CuLaS$_3$ [#167] by AM05 → electronic DOS in a window of about ±0.4 eV centered on the Fermi energy 0.415 states/eV per atom
CoI$_3$ [#12], uniaxial strain ∥ [010]: +1.6%, transverse dimensions constant by r²SCAN+rVV10 (remark: doubtful) → electron band mass 1.22 m0
Co$_2$RuMgC [#123], -1.5% (001) biaxial strain by DFT-PBEsol → total magnetic moment per atom 0.1 μB/atom
UIr3B2 [P6/mmm] by PET-OMat-S (machine-learned potential) → mean atomic volume 14 Å³/atom; vs experiment: volume 13.24 Å³/atom (diffraction)
dizirconium silicide [#140] by DFT-PBEsol → electronic DOS in a window of about ±0.2 eV centered on the Fermi energy 0.512 states/eV per atom
Ga$_3$In$_2$As$_5$ [#8] by DFT-HSE06 → lattice constant a 13.69 Å, unit-cell parameter b 4.128 Å, cell parameter along the c axis 10.14 Å, calculated density 5.407 g/cm³, mean nearest-neighbour (NN) spacing 2.495 Å, β (conventional cell) 119.3 degrees
PtN$_2$O$_2$ [#166] by rev-vdW-DF2 → elastic constant C$_{13}$ 10.62 GPa, elastic constant C$_{33}$ 24.04 GPa, elastic constant C$_{44}$ 1.83 GPa, median of the energy distribution of optical transitions 4.644 eV, VRH Poisson's ratio 0.288
Fe5Co [P2/m] by DFT-PBEsol → mean atomic volume 11 Å³/atom